First-principles data

## Cs4Pt2S2TeSe (Cm), P = 8 GPa
r2SCAN results
lowest optical phonon at the zone centre (negative if imaginary): 33.47 cm⁻¹
mean electronic relative permittivity: 6.392
long-wavelength refractive index (mean over directions): 2.528

## NbTaRuC (P-6m2)
HSE06 results
energy of formation: -0.50 eV per atom

## LiAgAl2Te2Se2 (C2)
PBEsol results
mean electronic relative permittivity: 6.925
long-wavelength refractive index (mean over directions): 2.632

## CsMgBeCl5 (P1)
PET-OMat-S (machine-learned potential) results
shear modulus (Hill average): 4.91 GPa
Young's modulus (Hill average): 12.05 GPa
highest zone-centre vibration of the computed cell: 620.5 cm⁻¹
energy of mixing from CsBe2Cl5 and CsMg2Cl5 in the C2 structure: -4.383 meV/atom
Poisson's ratio (Hill average): 0.228
longitudinal speed of sound in a polycrystal: 2.474 km/s

## TiMoC2 (R3m)
BLYP results
computed band gap: 0.00 eV

## Ba6HfO8 (Fm-3m), P = 1 GPa
HSEsol results
computed band gap: 3.79 eV

## Co6ZnGaSn4 (P6/mmm)
HSE12s results
remark: doubtful
volume: 18.7 Å³ per atom

## Zr2TiCu (P4/mmm)
HSE06 results
volume: 18.8 Å³ per atom

## NaLi2Nb3O6 (Cm)
HSE06 results
energy of formation: -2.44 eV per atom

## ScIn2AlN4 (C2/m)
PBEsol on HSE06 bands + spin-orbit coupling results
electron mobility at 300 K (mean over directions): 852.3 cm²/(V s)
hole mobility at 300 K (mean over directions): 121.0 cm²/(V s)

## cubic LaFeO3 (Pm-3m)
LAK results
density of states within about 0.2 eV of the Fermi level: 0.247 states/eV per atom
spin polarisation near the Fermi level: -22.23 %
largest spin moment on one atom: 3.978 μB
experiment: LaFeO3 (orthorhombic perovskite, Pnma): ordered moment = 4.6 μB (for Fe)

## LiTlZrF6 (P312)
LDA results
mean electron mass: 1.46 electron masses

## HfTaNi4Si4 (Cmmm), at 10 GPa
HSE06 results
volume: 12.4 Å³ per atom

## Ta4W (R-3m)
rev-vdW-DF2 results
lowest optical phonon at the zone centre (negative if imaginary): 127.7 cm⁻¹

## ScInZr4N6 (C2/m)
PBEsol results
volume: 11.9 Å³ per atom

## Na3WO3F3 (R3)
LDA results
mean electronic relative permittivity: 2.511
long-wavelength refractive index (mean over directions): 1.585
birefringence (extraordinary less ordinary index): -0.086